First-principles data

With PBE, we obtain for a (0001) thin film of Ge₃N₄ (germanium(IV) nitride) (ca. 8 Å thick) an ionization potential of 5.9 eV.
Calculations on the (100) facet of Cs₂SnBrCl₅ in I4mm (14.8 Å thick) with PBEsol yield an ionization potential of 7.0 eV.
Calculations on the (10-10) surface of wurtzite SiGe in P63mc (16.9 Å film, hydrogen-capped) with HSE06@PBE yield an ionization potential of 4.6 eV.
With rev-vdW-DF2, we obtain for a sheet of Sb4Se3Te3 in P2/m (2 layers) an ionization potential of 5.2 eV.
With PBE+D3(BJ), we obtain for a two-dimensional (2D) nanosheet of CdI2-type hafnium diselenide (N = 4 layers) an ionization potential of 5.4 eV.
With rVV10, we obtain for a two-dimensional (2D) nanosheet of α-germanium monosulfide (N = 3 layers) an ionization potential of 5.1 eV. Experimentally, GeS (orthorhombic layered, Pnma) has an ionisation energy of 5.74 eV (XPS).
With LAK, we obtain for the (112̄0) facet of PbSnSeTe in R3m (8.9 Å thick) an ionization potential of 4.7 eV.
With PBEsol, we obtain for the (010) facet of ordered GeS₀.₂Te₀.₈ in Cm (6.1 Å thick) an ionization potential of 4.8 eV.
Calculations on a two-dimensional (2D) nanosheet of SrBi₂O₄ with rSCAN yield an ionization potential of 5.0 eV.
With PBEsol, we obtain for the (100) facet of beta-silver(I) selenide (6.7 Å thick) an ionization potential of 5.2 eV.
Calculations on a two-dimensional (2D) nanosheet of MoSeTe in P6₃mc (N = 3 layers) with LDA (remark: doubtful) yield an ionization potential of 5.7 eV.
With HSE06+D3(BJ), we obtain for the (10-10) surface of wurtzite InSb in P63mc (12.0 Å film) an ionization potential of 4.9 eV. In experiments on InSb (F-43m), the ionisation energy is 4.77 eV (photothreshold).